Calculated properties

Pt2Al (Cmc21); r2SCAN meta-GGA; formation energy: -0.72 eV per atom [measured: Pt2Al (Pmma): formation enthalpy -264 kJ/mol (quoted from the de Boer 1988 and Pretorius 1991 compilations)]
hexagonal LiO, under biaxial strain of +0.8% in the (10-10) plane; PET-MAD-S 1.6 (machine-learned potential); volume: 8.0 Å³ per atom [measured: unstrained LiO (P63/mmc): volume 8.47 Å³/atom (diffraction)]